Calculated properties

* Li4Ag3CaF12 (space group Im-3): r²SCAN volume per atom 10.7 Å³ per atom
* ScInSeS (space group R3m): r²SCAN volume per atom 24.5 Å³ per atom
* FeCo3Si4 (space group R3): r²SCAN volume per atom 10.7 Å³ per atom
* SrPdAl (space group Pnma): r²SCAN volume per atom 23.1 Å³ per atom
* Ag5AuF6 (space group C2/m): r²SCAN volume per atom 14.9 Å³ per atom
* Sr5Ca3Mn3Ti5O24 (space group P1): r2SCAN+U volume per atom 11.3 Å³ per atom
* CoPdSb2 (space group P-3m1): r²SCAN volume per atom 18.5 Å³ per atom
* Fr4BiSbCl12 (space group P4/mmm): r2SCAN+rVV10 volume per atom 32.2 Å³ per atom
* Ti3WRh2 (space group P4/mmm): r²SCAN volume per atom 15.1 Å³ per atom
* Ca2Au2InAl3 (space group Cm): r²SCAN volume per atom 20.9 Å³ per atom
* TiRh8 (space group I4/mmm): r²SCAN volume per atom 13.9 Å³ per atom
* Pb2OsF8 (space group P-1): r2SCAN+rVV10 volume per atom 14.0 Å³ per atom
* K3NaW2O8 (space group C2/c): r²SCAN volume per atom 17.1 Å³ per atom; vs experiment: volume = 17.39 Å³/atom (293 K, diffraction)
* Mg4PdAg2In (space group R-3m): r²SCAN volume per atom 18.4 Å³ per atom
* DyHI2 (space group R3m): r2SCAN+rVV10 volume per atom 26.3 Å³ per atom
* Ti2FeRh5B2 (space group P4/mbm): r²SCAN volume per atom 12.5 Å³ per atom